Calculated properties

Li2PdAl intermetallic (space group F-43m); PET-OMat-S (machine-learned potential); mean atomic volume: 14.2 A^3/atom [expt.: volume = 13.72 Å³/atom (diffraction)]
LiCaHSiO4 (space group P21); GGA-PBE; mean atomic volume: 11.1 A^3/atom
GeO2 (space group P43212); vdW-DF-cx; mean atomic volume: 14.0 A^3/atom [expt.: GeO2 (P42/mnm): volume = 9.26 Å³/atom (diffraction)]
LiAsSe2 (space group C2/m); MACE-MPA-0 (machine-learned potential); mean atomic volume: 23.4 A^3/atom [expt.: LiAsSe2 (Cc): volume = 21.74 Å³/atom (100 K, diffraction)]
Cd2SeS (space group Cm); Stillinger-Weber (force field); mean atomic volume: 26.2 A^3/atom
cesium gallium chloride Cs3GaCl6 (space group Fm-3m); GGA-PBEsol; mean atomic volume: 33.8 A^3/atom
Sc2SiGeO7 (space group Cm); SevenNet-l3i5 (machine-learned potential); mean atomic volume: 12.3 A^3/atom
Ga4PN3 (space group P-43m); optB88-vdW; mean atomic volume: 14.0 A^3/atom
NbSiC2 (space group P63mc); r2SCAN meta-GGA; mean atomic volume: 12.3 A^3/atom
alpha-Sn (space group Fd-3m); GGA-PBE; mean atomic volume: 36.8 A^3/atom [expt.: volume = 34.19 Å³/atom (diffraction)]
ordered Ba0.5Sr0.5TiO3 (space group Fm-3m); PET-MAD-S 1.6 (machine-learned potential); mean atomic volume: 12.4 A^3/atom
lanthanum iridium silicide LaIrSi3 (space group I4mm); GGA-PBE; mean atomic volume: 18.3 A^3/atom [expt.: volume = 18.04 Å³/atom (diffraction)]